PBEsol predicts that orthorhombic BeZnS2 (Pna2_1, #33) has a volume of 16 Å³ per atom.

PBEsol predicts that Sc2Rh3Sn2 (Cm) has a volume of 18 Å³ per atom.

r2SCAN gives monoclinic SrCaPd6Ga (Cm, #8) a volume of 19 Å³ per atom.

r2SCAN predicts that Hf3ZrTi2Ni2 (I4mm) has a volume of 18 Å³ per atom.

r2SCAN gives orthorhombic Sn2Ge5Se5Te2 (Imm2, #44) a volume of 26 Å³ per atom.

r2SCAN predicts that hexagonal Ca3Pd2In3Ge (P-62m, #189) has a volume of 23 Å³ per atom.

LDA predicts that tetragonal Mn2Pt10AsP (I4/mmm, #139) has a volume of 15 Å³ per atom.

r2SCAN gives tetragonal PdNi4Cu4 (I4/mmm, #139) a volume of 11 Å³ per atom.

HSE06 predicts that orthorhombic NbMo3 (Immm, #71) has a volume of 16 Å³ per atom.

PBEsol gives monoclinic LaPdGa2Ge (C2, #5) (remark: doubtful: it relaxed to a cell whose proportions differ from the given one's by over 8%) a volume of 19 Å³ per atom.

SevenNet-0 (machine-learned potential) gives Ti6ZnGa (Pm-3) a volume of 16 Å³ per atom.

GFN1-xTB (tight binding) gives orthorhombic Ga2AlAs3 (F222, #22) a volume of 19 Å³ per atom.

GFN1-xTB (tight binding) gives orthorhombic Ga3AlPAs3 (Pmm2, #25) a volume of 23 Å³ per atom.

HSE06 predicts that orthorhombic RbI3 (Pnma, #62) has a volume of 48 Å³ per atom.

r2SCAN-L gives A15 W3Si (Pm-3n) a volume of 15 Å³ per atom.

PBEsol gives MoCoP (Pnma) a volume of 12 Å³ per atom.

r2SCAN gives hexagonal Ru3Ir (P6_3/mmc, #194) a volume of 14 Å³ per atom.

PBEsol predicts that monoclinic Mg6Ir4ZnCdSi4 (Cm, #8) has a volume of 16 Å³ per atom.

r2SCAN predicts that tetragonal Sc4In2O (I4/mmm, #139) has a volume of 20 Å³ per atom.

PBEsol gives tetragonal Co2ZrSi2 (I4/mmm, #139) a volume of 13 Å³ per atom.

PBEsol gives tetragonal HoPd2Si2 (I4/mmm, #139) a volume of 17 Å³ per atom. Measurements on HoPd2Si2 (I4/mmm) find a volume of 17.34 Å³/atom (diffraction).

HSE06 predicts that rhombohedral MgCdSeTe (R3m, #160) has a volume of 31 Å³ per atom.

PET-OMat-S (machine-learned potential) gives orthorhombic Au3AgBi2In2 (Pmmm, #47) a volume of 23 Å³ per atom.

vdW-DF predicts that trigonal La2Ir (P-3m1, #164) has a volume of 35 Å³ per atom.